First-principles data

[PBEsol] Ge₂GaSb₃Te₄Se₄ (Cm): average distance from the Ga site to its 6 nearest neighbors = 2.907 Å
[r²SCAN] CsCl-type GaRu: density of states within about 0.2 eV of the Fermi energy = 0.832 states/eV per atom, average Fermi velocity = 5.122 10⁵ m/s
[revPBE] ordered Ge₂Sn₀.₅Si₀.₅N₄ (R3m), +1% biaxial strain in the (0001) plane, other dimensions held: conduction-band effective mass = 0.18 m₀
[vdW-DF-C09] Si₂GeO₆ (C2) (remark: doubtful): directional harmonic mean hole mass ⟨1/mh*⟩⁻¹ = 3.613 m₀
[HSE03] sodium cobalt iron fluoride (Na₂CoFeF₆) (C2/m): net magnetic moment μ = 0.70 Bohr magnetons per atom
[HSE06@PBE] GeC₃O₈ (C2), +1.5% biaxial strain in the (001) plane: theoretical E_gap = 6.49 eV
[PBEsol] scandium gallium phosphide (Sc₂GaP₃) (P-6m2): density of states within about 0.2 eV of the Fermi energy = 0.237 states/eV per atom
[SevenNet-0 (machine-learned potential)] intermetallic ThDy (Pm-3m) (remark: not the ground state): cell volume per atom = 31.8 Å³/atom
[rev-vdW-DF2] moschelite (HgI), +0.75% uniaxial strain along [100] (remark: doubtful): directional harmonic mean hole mass ⟨1/mh*⟩⁻¹ = 0.544 m₀
[PBE0] ordered Si₀.₅Sn₀.₅ (F-43m), +2% uniaxial strain along [111], other dimensions held (remark: doubtful: the step to a band edge, which was taken from another method's bands, may not hold here): theoretical smallest direct gap = 1.632 eV
[PBE+U] RbCoVO4 (Pna21): formation energy per atom = -2.14 eV per atom
[PBE] platinum palladium silicide (PtPdSi₂) (Pmn2₁), -1.5% uniaxial strain along [010]: theoretical E_gap = 0.00 eV
[LDA] Cu₂PI (P-6m2): cell volume per atom = 21.1 Å³/atom
[r2SCAN+rVV10] CdI2-type PtSe₂ (remark: doubtful: it relaxed to a cell whose proportions differ from the given one's by over 8%): cell volume per atom = 21.3 Å³/atom [experimental value: volume = 20.18 Å³/atom (diffraction)]
[r²SCAN] BiGe₂SbSe₅ (P3m1): theoretical smallest direct gap = 0.380 eV
[PBEsol+D3(BJ)] InGaSSe, sheet: ionization potential = 5.83 eV
[PBEsol] ZnC2Se2 (Pc), +2.4% biaxial strain in the (010) plane: cell volume per atom = 15.5 Å³/atom
[PBE] Hf₃CN₂ (Cmmm): density of states within about 0.4 eV of the Fermi energy = 0.244 states/eV per atom, ΔE relative to the I4/mmm configuration = -0.881 meV atom⁻¹
[rev-vdW-DF2] YRh2 (Fd-3m), -1.5% biaxial strain in the (001) plane (remark: doubtful: the k-mesh, or the interpolation on it, may be too coarse): density of states within about 0.2 eV of the Fermi energy = 0.542 states/eV per atom
[PET-OMAD-S (machine-learned potential)] scandium nickel silicide (ScNi₂Si₂) (I4/mmm): cell volume per atom = 13.6 Å³/atom
[LDA] lead oxide (PbO), atomically thin sheet (remark: doubtful): average two-dimensional elastic modulus E2D = 80.39 N/m
[PBEsol] SiGe (P-3m1), -1.2% biaxial strain in the (0001) plane: lattice strain Δd/d0 of the (0001) planes = 0.406 %
[PBE] ordered In₀.₇₅Ga₀.₂₅P₀.₂₅Sb₀.₇₅ (Pmm2), +1.2% uniaxial strain along [001]: cell volume per atom = 32.3 Å³/atom
[PBEsol] barium strontium niobium oxide (BaSr₂Nb₃O₉) (P4/mmm): formation energy per atom = -2.99 eV per atom